Calculated properties

Formula, Symmetry, System, Functional, Remark, Result, observed
Ti₂CrN₃, I4/mmm, "-2.25% biaxial strain in the (001) plane, other dimensions held", LAK, -, electronic DOS in a window of about ±0.2 eV centered on the Fermi energy 0.412 states/eV per atom; spin polarization around the Fermi energy -2.38 %; largest atomic spin magnetic moment 2.522 μB; energy difference ΔE with respect to the unstrained lattice 20.65 meV atom⁻¹; ⟨σ∥⟩ (tension positive) -17.40 GPa, -
VSn₂, P6₄22, -, vdW-DF-cx, -, electronic DOS in a window of about ±0.2 eV centered on the Fermi energy 0.733 states/eV per atom; spin polarization around the Fermi energy 28.62 %; largest atomic spin magnetic moment 0.478 μB, -
ordered Zr₀.₅Ti₀.₅SeTe, P-3m1, -, LDA, -, electronic DOS in a window of about ±0.2 eV centered on the Fermi energy 0.514 states/eV per atom, -
V2Mn3CoPb2, R3m, -, r²SCAN+rVV10, "doubtful: the average over energy may be far from the value at the Fermi level itself, and can even change the other way", electronic DOS in a window of about ±0.2 eV centered on the Fermi energy 0.506 states/eV per atom, -
TiNb₂NiCu₆, P4mm, -, PBEsol, -, electronic DOS in a window of about ±0.2 eV centered on the Fermi energy 0.812 states/eV per atom, -
Ta₂MoS₄Se₂, P-6m2, "+3% biaxial strain in the (0001) plane, other dimensions held", TM, -, electronic DOS in a window of about ±0.2 eV centered on the Fermi energy 0.609 states/eV per atom, -
VW2Se4Te2, P3m1, on the lattice of TaW2Se4Te2, r²SCAN+rVV10, -, electronic DOS in a window of about ±0.2 eV centered on the Fermi energy 0.082 states/eV per atom; spin polarization around the Fermi energy -85.19 %; largest atomic spin magnetic moment 1.100 μB, -
MnP-type molybdenum monoarsenide, Pnma, +1.5% uniaxial strain along [010], r2SCAN, -, "electronic DOS in a window of about ±0.2 eV centered on the Fermi energy 0.539 states/eV per atom; energy difference ΔE with respect to the unstrained lattice 2.047 meV atom⁻¹; σ (uniaxial, tension positive) 2.559 GPa", -
RhNiAgIn₃, Amm2, -2% biaxial strain in the (001) plane, BEEF-vdW, -, electronic DOS in a window of about ±0.2 eV centered on the Fermi energy 0.456 states/eV per atom; ⟨σ∥⟩ (tension positive) -3.379 GPa, -
CaIn₂Sb, P4/mmm, -, HISS, -, electronic DOS in a window of about ±0.2 eV centered on the Fermi energy 0.379 states/eV per atom, -
Ta₃Si₄Ge₂, C2, on the lattice of V3Si4Ge2, r2SCAN, -, electronic DOS in a window of about ±0.2 eV centered on the Fermi energy 0.323 states/eV per atom, -
Sc₂ZnCoGa₄, Amm2, -, r2SCAN, -, electronic DOS in a window of about ±0.2 eV centered on the Fermi energy 0.364 states/eV per atom, -
Ni6NAsBi2, Fm-3m, -, r2SCAN, -, electronic DOS in a window of about ±0.2 eV centered on the Fermi energy 0.422 states/eV per atom, -
CuNi5Sb2, I4/mmm, -, PBEsol, -, electronic DOS in a window of about ±0.2 eV centered on the Fermi energy 0.907 states/eV per atom, -
MAX-phase V₂GaC, -, +2% biaxial strain in the (0001) plane, r²SCAN+D3(BJ)-ATM+SOC, -, electronic DOS in a window of about ±0.2 eV centered on the Fermi energy 0.562 states/eV per atom; energy difference ΔE with respect to the unstrained lattice 9.211 meV atom⁻¹; ⟨σ∥⟩ (tension positive) 6.285 GPa, -
Al5SeS4, Immm, on the lattice of Sc5SeS4, LDA, -, electronic DOS in a window of about ±0.2 eV centered on the Fermi energy 0.433 states/eV per atom, -
TaMoN₂, Pmm2, -, HSE06, -, electronic DOS in a window of about ±0.2 eV centered on the Fermi energy 0.286 states/eV per atom; Fermi velocity averaged over the Fermi surface 5.903 10⁵ m/s, -
ScAuIn₅, P4/mmm, -, HLE17, -, electronic DOS in a window of about ±0.2 eV centered on the Fermi energy 0.486 states/eV per atom, -
ScRu₂Sb₂, I4/mmm, -, r²SCAN+rVV10, -, electronic DOS in a window of about ±0.2 eV centered on the Fermi energy 0.486 states/eV per atom, -
ordered RuRhCuAl₀.₅Ga₀.₅, P4mm, -, HSE06, -, electronic DOS in a window of about ±0.2 eV centered on the Fermi energy 0.874 states/eV per atom, -
HfZrLiCuSn₄, Pmm2, -, optB86b-vdW, -, electronic DOS in a window of about ±0.2 eV centered on the Fermi energy 0.494 states/eV per atom, -
ordered Ti₀.₈Zr₀.₂Fe, P4/mmm, at 6 GPa, r²SCAN+rVV10, -, electronic DOS in a window of about ±0.2 eV centered on the Fermi energy 0.236 states/eV per atom, -
Ti₃Cu₄, I4/mmm, -, BEEF-vdW, -, electronic DOS in a window of about ±0.2 eV centered on the Fermi energy 0.508 states/eV per atom; spin polarization around the Fermi energy -3.07 %; largest atomic spin magnetic moment 0.341 μB, "ordered moment = 0.17 μB (single crystal, for Ti, 5 K, single-crystal neutron diffraction)"
VCrMnGe, F-43m, "-3.6% uniaxial strain along [110], other dimensions held", WC, -, electronic DOS in a window of about ±0.2 eV centered on the Fermi energy 0.901 states/eV per atom; Fermi velocity averaged over the Fermi surface 2.070 10⁵ m/s; element-resolved orbital moment for the most magnetic element 0.012 μB, -
Ca2Zr2N5, P4/mmm, on the lattice of Ba2Zr2N5, SG4, -, electronic DOS in a window of about ±0.2 eV centered on the Fermi energy 0.593 states/eV per atom, -
FeTe₃, P2₁/m, -, r²SCAN+rVV10, -, electronic DOS in a window of about ±0.2 eV centered on the Fermi energy 0.570 states/eV per atom, -
ordered In₀.₅Al₀.₅BP₂, P3m1, -3% biaxial strain in the (0001) plane, HSE06, -, electronic DOS in a window of about ±0.2 eV centered on the Fermi energy 0.093 states/eV per atom, -
U₂PdC₂, I4/mmm, -, HSE06, -, electronic DOS in a window of about ±0.2 eV centered on the Fermi energy 0.302 states/eV per atom; spin polarization around the Fermi energy 73.03 %; largest atomic spin magnetic moment 1.597 μB, -
RuPd₅, C2/m, "+1.6% uniaxial strain along [100], other dimensions held", PBEsol, -, "electronic DOS in a window of about ±0.2 eV centered on the Fermi energy 1.641 states/eV per atom; energy difference ΔE with respect to the unstrained lattice 3.909 meV atom⁻¹; σ (uniaxial, tension positive) 5.347 GPa", -
FeCo5Li2, I4/mmm, -2.4% uniaxial strain along [100], LDA, -, electronic DOS in a window of about ±0.2 eV centered on the Fermi energy 1.115 states/eV per atom; spin polarization around the Fermi energy -54.78 %; largest atomic spin magnetic moment 2.354 μB, -
RhPdNi₂Ge₂, P4mm, -, vdW-DF-cx, -, electronic DOS in a window of about ±0.2 eV centered on the Fermi energy 0.398 states/eV per atom, -
VTa₈, I4/mmm, -, PBEsol, -, electronic DOS in a window of about ±0.2 eV centered on the Fermi energy 1.376 states/eV per atom, -